DFT results

| compound | space group | experiment | method | remark | average volume per atom [Å³/atom] |
|---|---|---|---|---|---|
| monoclinic GaKSe2 | C2/c | - | SCAN+rVV10 | - | 29.0 |
| hexagonal Al3NiPt2Zr3 | P-62m | - | PBEsol | - | 16.8 |
| orthorhombic NiVSi | Pnma | - | MACE-MPA-0 (machine-learned potential) | - | 12.2 |
| monoclinic PtSeTe | P21/m | - | PBEsol | - | 22.1 |
| Ca3PdGa3Ge2 | P-62m | - | PBEsol | - | 19.8 |
| monoclinic Ir4Ti4SiGe3 | Pm | - | HSE06 | - | 14.9 |
| hexagonal WSi2 | P6222 | WSi2 (I4/mmm): volume = 13.48 Å³/atom (diffraction) | MS0 | - | 13.3 |
| monoclinic SnCd2Cu2Ag2GeSe8 | C2 | - | MACE-MPA-0 (machine-learned potential) | - | 26.4 |
| triclinic ThKRb3Se4 | P1 | - | SevenNet-0 (machine-learned potential) | - | 40.3 |
| monoclinic InSc2Mg | C2/m | - | PBEsol | - | 21.8 |
| HfTaNb2Ni4Si8 | I4mm | - | HSE06 | doubtful | 13.9 |
| anatase-type ZrO2 | - | ZrO2 (P21/c): volume = 11.74 Å³/atom (diffraction) | PBEsol | - | 14.2 |
| CdZn4S3Te2 | Imm2 | - | PBEsol | - | 23.5 |
| tetragonal Nb9Ta | P4/mmm | - | r²SCAN+D3(BJ) | - | 17.7 |
| tetragonal Heusler SnRh2Fe | - | - | SevenNet-0 (machine-learned potential) | - | 15.2 |
| monoclinic Cu2Ni4Co | C2/m | - | EAM (force field) | - | 11.2 |